Computed values

cubic spinel ZnGa2O4 by revPBE (remark: without LO-TO splitting) => highest optical phonon frequency at Γ 647 1/cm [experiment: highest zone-centre phonon 714 cm⁻¹ (Raman)]
CuFeS2 (space group I-42d) by vdW-DF2 (remark: without LO-TO splitting) => highest optical phonon frequency at Γ 323 1/cm
rock-salt BaSe (space group Fm-3m) by BLYP (remark: without LO-TO splitting) => highest optical phonon frequency at Γ 92 1/cm [experiment: highest zone-centre phonon 100 cm⁻¹ (infrared reflection TO mode)]
RbClO3 (space group R3m) by revPBE (remark: it relaxed far from the starting structure; without LO-TO splitting) => highest optical phonon frequency at Γ 901 1/cm
PbF2 (space group Fm-3m) by r²SCAN-L (remark: without LO-TO splitting) => highest optical phonon frequency at Γ 244 1/cm [experiment: highest zone-centre phonon 257 cm⁻¹ (300 K, Raman scattering)]
Ti3AlC2 (space group P63/mmc) by revPBE (remark: without LO-TO splitting) => highest optical phonon frequency at Γ 646 1/cm [experiment: highest zone-centre phonon 663 cm⁻¹ (by Raman scattering)]
Ta4AlC3 (space group P63/mmc) by DFT (r2SCAN) (remark: without LO-TO splitting) => highest optical phonon frequency at Γ 680 1/cm [experiment: highest zone-centre phonon 685 cm⁻¹ (α, highest Raman-active mode, E1g, Raman spectroscopy)]
ZrSiS (space group P4/nmm) by HSEsol (remark: without LO-TO splitting) => highest optical phonon frequency at Γ 355 1/cm [experiment: highest zone-centre phonon 347 cm⁻¹ (tetragonal PbFCl-type, single crystal, 300 K, Raman spectroscopy)]